At the DFT-LDA level, Pb$_{2}$SrCl$_{6}$ (space group I4/mmm) shows a volume of 29.3 Å^3/atom. At the GGA-PBEsol level, K2MnS2 (space group Ibam) (+1.6% uniaxial strain along [100]) shows a net magnetic moment μ of 1.00 μB per atom. According to rSCAN, tetrataenite (FeNi) (+2% (001) biaxial strain, out-of-plane dimension fixed) has a near-Fermi-level density of states (DOS, window half-width ≈ 0.2 eV) of 0.663 states/eV per atom, a Fermi-surface average of v$_{F}$ of 4.917 10⁵ m/s, a spin polarization around the Fermi energy of -58.90 %, a largest atomic spin magnetic moment of 2.957 Bohr magnetons, an energy relative to the unstrained structure of 11.32 meV atom⁻¹ and an average in-plane normal stress (+ tensile, − compressive) of 7.882 GPa. In the lab, unstrained FeNi (alloy, Fm-3m) shows an ordered moment of 2.6 μB (for Fe, neutron diffuse scattering). At the GGA-PBE level, YP (space group F$\bar{4}$3m) shows a G$_{VRH}$ of 8.48 GPa, an isotropic Young's modulus in the Voigt–Reuss–Hill (VRH) scheme of 24.22 GPa, a total energy with respect to the NaCl-type structure of 544.4 meV atom⁻¹, a Poisson's ratio (Hill) of 0.428 and a polycrystalline longitudinal sound velocity of 4.581 km s⁻¹.